With HSE06 hybrid DFT, we obtain for Ni2HfGe2 (I4/mmm) a density of states within about 0.4 eV of the Fermi level of 0.379 states/eV per atom.
With HSE06 hybrid DFT, we obtain for Au4SiGeO6 (P1) an onset of strong absorption (10 per μm) of 3.803 eV, a reflectance at 589 nm of 15.89 %, a refractive index at 589 nm of 2.326, an extinction coefficient at 589 nm of 0.004, a refractive index at 193 nm of 1.987 and an extinction coefficient at 193 nm of 1.090.
Calculations on hafnium-site zirconium (site 2 of 2) in Ta4Hf3C7 (P-1) (substitution level 1/6) with r2SCAN meta-GGA yield a lattice constant a of 3.205 Å, a lattice constant b of 5.561 Å, a lattice constant c of 9.615 Å, a mean distance from the doped site to its 6 nearest neighbours of 2.317 Å and a change in volume per atom of 0.319 %.
Calculations on the (100) surface of CaHfV2O8 (I-4m2) (3.5 Å film) with DFT (PBEsol) yield a calculated smallest direct gap of 2.677 eV.
With r2SCAN meta-GGA, we obtain for In substituting for Zn (next to 4 Te) in HgZn2STe2 (P3m1) (1 in 8) a lattice constant a of 4.288 Å, a lattice constant c of 10.75 Å, a mean distance from the doped site to its 4 nearest neighbours of 2.811 Å and a change in volume per atom of 3.118 %.
With HSE06 hybrid DFT, we obtain for neutral germanium on the tin site (next to 1 Ge and 3 Sn) in Sn2GeSi (P-3m1) (32 atoms per supercell, pure elements as reference) (remark: doubtful: it includes the strain energy of another functional's geometry) a defect formation energy of -0.24 eV.
Calculations on a neutral Ni vacancy in Ni3Ge (P63/mmc) (24-atom cell) with r2SCAN+rVV10 yield a density of states within about 0.4 eV of the Fermi level of 0.802 states/eV per atom.
With PET-OMAD-S (machine-learned potential), we obtain for neutral hafnium on the yttrium site in HfY2P3 (I4/mmm) (30 atoms per supercell, pure elements as reference) a defect formation energy of 0.64 eV.
Calculations on AgYS2 (C2) with PET-OMAD-S+D3(BJ) (machine-learned potential) yield a bulk modulus of 80 GPa.
With v2-sregTM, we obtain for the (100) surface of CuZn2Al (I4/mmm) (3.8 Å film) a work function of 4.25 eV.
With rVV10, we obtain for lead-site titanium in tetragonal PbO (substitution level 1/16) a substitution energy of -2.37 eV.
Calculations on a sheet of CaOBr (C2/m) (1 layer) with r2SCAN meta-GGA yield a calculated band gap of 3.65 eV.
With r2SCAN meta-GGA, we obtain for tin-site arsenic (next to 6 Ag and 6 Sn) in Sn3Ag5Pd4 (P3m1) (substitution level 1/12) (remark: doubtful) a substitution energy of -0.14 eV.
Calculations on Ag2Sr (C2/c) with DFT (PBEsol) yield a volume of 24.5 Å³/atom. In the lab, Ag2Sr (Imma) shows a volume of 25.57 Å³/atom (diffraction).
Calculations on Pt2WTiSi4 (P2/m) with r2SCAN meta-GGA yield a lattice constant a of 4.940 Å, a lattice constant b of 3.402 Å, a lattice constant c of 7.044 Å, a density of 10.30 g/cm³, a mean distance to the nearest neighbour of 2.501 Å and a mean distance from Pt to its 6 nearest neighbours of 2.506 Å.
Calculations on TiZrSe4 (C2/m) with r2SCAN+D3(BJ) yield a volume of 23.7 Å³/atom. When TiZrSe4 (P2/m) is measured, the volume is 23.13 Å³/atom (diffraction).
With DFT (PBEsol), we obtain for the (001) Ga2CuAu3 surface (Pmmn) (10.8 Å slab) a surface energy of 1.06 J/m2.
Calculations on Zn2Au2YMg (P-3m1) with DFT (PBEsol) yield an energy of formation of -0.57 eV/atom.
Calculations on niobium-site tantalum (site 1 of 2) in a sheet of Nb2Se3 (substitution level 1/14) with DFT (PBEsol) yield a density of states within about 0.4 eV of the Fermi level of 0.384 states/eV per atom.
With r2SCAN meta-GGA, we obtain for sulfur-site phosphorus (site 3 of 5) in Cd3Mg3S5Te (Cm) (substitution level 1/15) (remark: doubtful) a net spin moment of the cell of 0.000 μB and a largest spin moment on one atom of 0.177 μB.
Calculations on the (010) surface of Mg2Pd3As2 (C2/m) (9.2 Å film) with MACE-MPA-0 (machine-learned potential) yield a surface energy of 0.97 J/m2.
With DFT (PBEsol), we obtain for the (100) CrTiN surface (P4/nmm) (5.9 Å slab) a calculated band gap of 0.00 eV.
With HSE06 hybrid DFT, we obtain for AgCsBr2 (P4/nmm) a lattice constant a of 5.342 Å, a lattice constant c of 10.39 Å, a density of 4.485 g/cm³, a mean distance to the nearest neighbour of 2.952 Å and a shortest distance between two atoms of 2.649 Å.
Calculations on the (001) NiK2F4 surface (I4/mmm) (13.0 Å slab) with sX-LDA (remark: not the ground state) yield a net moment of 0.29 μB/atom.